Computed values

Crystal & Symmetry & Case & Functional & Remark & Result & measured \\
\hline
LaYNi$_4$Ga$_2$ & P$\bar{6}$m2 & - & HLE17 & - & density of states within about 0.2 eV of the Fermi energy 0.731 states/eV per atom & - \\
Ba2GaVO6 & Fm-3m & - & PET-MAD-S 1.6 (machine-learned potential) & - & wavenumber of the lowest-lying optical phonon at the Brillouin zone centre (negative if imaginary) 110.4 cm-1 & - \\
Cr2PtPdNi2 & P4/mmm & - & PET-OMat-S (machine-learned potential) & not the ground state & cell volume per atom 12.6 Å3/atom & - \\
PbGe$_2$H$_6$ & C2/m & - & GGA-PBEsol & - & cell volume per atom 12.0 Å3/atom & - \\
Na$_4$CuI$_5$ & R$\bar{3}$m & - & SevenNet-0 (machine-learned potential) & - & cell volume per atom 31.5 Å3/atom & - \\
LiZnCdGaSe$_4$ & I$\bar{4}$ & under biaxial strain of +2.25% in the (110) plane & r²SCAN & - & calculated smallest direct gap 1.843 eV & - \\
TaMnIr$_6$ & P4/mmm & uud state & r²SCAN & - & magnetic moment 0.14 μ_B/atom & - \\
CrGaF$_6$ & R$\bar{3}$ & using the CrAlF$_6$ cell parameters & HSE & - & magnetic moment 0.38 μ_B/atom & - \\
Au$_6$BBi$_2$ & Fm$\bar{3}$m & using the Pd$_6$BBi$_2$ cell parameters & PET-OMat-S (machine-learned potential) & - & Voigt–Reuss–Hill shear modulus 11.01 GPa; VRH Young's modulus 32.48 GPa; C$_{11}$ 260.4 GPa; C$_{12}$ 190.2 GPa; C$_{44}$ 3.70 GPa; Poisson's ratio from the Hill-averaged bulk and shear moduli 0.475 & - \\
TaCoSi & Pnma & - & r²SCAN & - & density of states within about 0.4 eV of the Fermi energy 0.396 states/eV per atom & - \\
C$_9$H$_5$N & P$\bar{1}$ & - & r2SCAN+rVV10 & - & cell volume per atom 10.7 Å3/atom & volume = 11.28 Å³/atom (120 K, diffraction) \\
triclinic ordered InTe$_{0.25}$Se$_{0.25}$S$_{0.5}$ & No. 1 & Cm configuration, 50% heteroatomic pairs & r2SCAN+D3(BJ) & - & cell volume per atom 29.9 Å3/atom & - \\
tetragonal triuranium silicide & - & under biaxial strain of +1.6% in the (100) plane & r²SCAN & - & density of states within about 0.2 eV of the Fermi energy 1.911 states/eV per atom; strain energy 9.120 meV atom⁻¹; average in-plane stress (tensile positive) 4.671 GPa & - \\
AgCuAlInTe$_4$ & I$\bar{4}$ & - & r2SCAN+D3(BJ) & doubtful: it includes the strain energy of another functional's geometry & formation energy -0.36 eV/atom & - \\
NiCo$_6$Ag & P4/mmm & - & r²SCAN & - & density of states within about 0.2 eV of the Fermi energy 0.703 states/eV per atom; spin polarization near the Fermi level -65.66 %; maximum site-projected spin moment 2.030 μB; orbital magnetic moment of the most magnetic element 0.085 μB & - \\
BaV$_2$HfO$_6$ & P4/mmm & - & HSE & - & maximum site-projected spin moment 1.813 μB & - \\
Sr2Te3 & P-1 & on the lattice of Sr2Se3 & MGGAC & - & electron band mass 0.15 mₑ & - \\
Ti$_4$Ga$_2$Sn$_5$Ge & Cm & - & HSE & doubtful: it includes the strain energy of another functional's geometry & formation energy -0.25 eV/atom & - \\
CS$_{14}$ & R$\bar{3}$m & - & optB88-vdW & - & cell volume per atom 25.0 Å3/atom & volume = 25.30 Å³/atom (diffraction) \\
HfCo$_4$Al$_5$ & P4/mmm & - & DFT-LDA & doubtful: it includes the strain energy of another functional's geometry & formation energy -0.60 eV/atom & - \\
Ge$_9$Si & I$\bar{4}$ & - & HSE & - & unit cell dimension a 8.941 Å; c-axis length 5.654 Å; crystallographic density D$_x$ 5.010 g/cm³; average nearest-neighbour interatomic distance 2.432 Å & - \\
CaSr$_3$Pd & I4mm & using the BaSr$_3$Pd cell parameters & PET-MAD-S 1.6 (machine-learned potential) & - & Voigt–Reuss–Hill shear modulus 8.96 GPa; VRH Young's modulus 22.91 GPa; C$_{11}$ 32.87 GPa; C$_{12}$ 11.79 GPa; C$_{13}$ 10.20 GPa; C$_{33}$ 26.23 GPa & - \\
SrIr$_2$B$_2$ & Fddd & - & HSE & - & density of states within about 0.2 eV of the Fermi energy 0.102 states/eV per atom & - \\
PbCdSn$_2$SeS$_3$ & Cm & - & MGGAC & - & directionally averaged hole effective mass (harmonic mean) 0.241 mₑ & - \\
Ga$_2$S$_2$Te & I4$_1$md & [100] axis strained uniaxially by -0.5% & HSE & - & calculated band-gap energy 3.07 eV & - \\
RuNb3C2N2 & P3m1 & - & r2SCAN+rVV10 & - & cell volume per atom 10.9 Å3/atom & - \\
FeSi-type chromium monogermanide & - & under an applied pressure of 3 GPa & GGA-PBEsol & - & calculated band-gap energy 0.00 eV & - \\
C$_{10}$H$_6$Te$_2$ & P$\bar{1}$ & - & r2SCAN+D3(BJ) & - & cell volume per atom 12.6 Å3/atom & volume = 13.11 Å³/atom (298 K, diffraction) \\
LaZnGa & P6$_3$mc & - & HSE & - & calculated band-gap energy 0.00 eV & - \\
melilite-type Ba$_2$CuGe$_2$O$_7$ & - & - & r²SCAN & - & maximum site-projected spin moment 0.684 μB & - \\
Pu$_3$Sn & P4mm & - & HSE12s & - & density of states within about 0.4 eV of the Fermi energy 0.583 states/eV per atom; maximum site-projected spin moment 5.187 μB & - \\
cubic BaFeO$_3$ & - & [111] axis strained uniaxially by +1.2% & PET-OMat-S (machine-learned potential) & - & cell volume per atom 13.2 Å3/atom & unstrained BaFeO3 (R3m): volume = 13.08 Å³/atom (293 K, diffraction) \\